Computed values

r2SCAN predicts that substitutional Fe on the Nb site in NbSi₄C₅ in P3m1 (1 of 7 replaced) has a cell length a of 3.115 angstrom, a c of 13.11 angstrom, a mean dopant-site bond length (CN = 4) of 2.014 angstrom and a ΔV/V (per-atom volumes) of -0.871 %.
r2SCAN gives Ca₃IrNi₆B₂ in C2/m a cell length a of 8.841 angstrom, a b of 5.106 angstrom and a c of 7.753 angstrom.
HSE06 predicts that ordered MgGa₀.₅Al₁.₅O₄ in R3m has a cell length a of 5.720 angstrom, a c of 14.15 angstrom, a ρ_calc of 4.066 g cm⁻³, an avg. NN distance r_NN of 1.887 angstrom and a mean separation ⟨d⟩ between aluminum and its 6 closest neighbors of 1.921 angstrom.
r2SCAN predicts that substitutional Zn on the Ga site (site 1 of 3) in ordered Ga₀.₅Al₀.₅As₀.₅Sb₀.₅ in Cm (1 of 9 replaced) has a cell length a of 18.23 angstrom, a b of 4.166 angstrom, a c of 8.361 angstrom, a mean dopant-site bond length (CN = 4) of 2.550 angstrom and a ΔV/V (per-atom volumes) of -0.281 %.
r2SCAN gives Ag₈CuIn₃ in P3m1 a cell length a of 3.008 angstrom and a c of 28.81 angstrom.
r2SCAN predicts that La₂CuSi in R3m has a cell length a of 4.213 angstrom and a c of 18.55 angstrom.
r2SCAN gives Cd substituting for Zn in ZnTe in P6422 (1 in 12) a cell length a of 4.315 angstrom, a c of 9.779 angstrom, a mean dopant-site bond length (CN = 4) of 2.832 angstrom and a ΔV/V (per-atom volumes) of 1.724 %.
r2SCAN gives LaCu₆Si₂ in P4/mmm a cell length a of 4.148 angstrom and a c of 7.641 angstrom.
HSE06 predicts that ScAsTe in Pnma has a cell length a of 7.217 angstrom, a b of 3.906 angstrom, a c of 9.423 angstrom, a ρ_calc of 6.187 g cm⁻³, an avg. NN distance r_NN of 2.803 angstrom and a mean separation ⟨d⟩ between scandium and its 9 closest neighbors of 2.982 angstrom.
r2SCAN gives B₃Si in C2/m a cell length a of 10.41 angstrom, a b of 12.55 angstrom and a c of 6.206 angstrom.
Experiment gives SrRu2P2 (I4/mmm) a = 4.033, c = 11.135 Å (diffraction). r2SCAN predicts that SrRu₂P₂ in I4/mmm has a cell length a of 4.032 angstrom and a c of 11.32 angstrom.
r2SCAN gives Nb₃WCN₃ in P3m1 a cell length a of 2.943 angstrom and a c of 11.49 angstrom.